DFT results

hexagonal ZrHf7N8 (P-6m2, No. 187), -1% biaxial strain in the (10-10) plane by DFT (PBEsol) => theoretical E_gap 0.00 eV
InGaAlN3 (Cm), -2.4% uniaxial strain along [100] by DFT-LDA => theoretical E_gap 1.38 eV
monoclinic GeC3O8 (C2, No. 5), +2% uniaxial strain along [100] by DFT-LDA => theoretical E_gap 4.22 eV
rhombohedral Al6PAs4Sb (R3, No. 146) by HSE06 hybrid DFT => theoretical E_gap 2.23 eV
sinoite (disilicon dinitride oxide), +1.5% biaxial strain in the (010) plane by DFT (PBE) => theoretical E_gap 4.66 eV
trigonal Ge7Sn (P3m1, No. 156) by optB88-vdW => theoretical E_gap 0.00 eV; vs experimental value: Ge7Sn (alloy, Fd-3m): band gap = 0.46 eV (film, 295 K, photoluminescence peak)
monoclinic WCa2N2 (C2/m, No. 12), +3% biaxial strain in the (100) plane, other dimensions held by DFT (PBE) => theoretical E_gap 0.00 eV
γ-GaSe (R3m) by GW (G0W0@PBE) => theoretical E_gap 1.75 eV; vs experimental value: band gap = 2.01 eV (295 K, photoluminescence peak)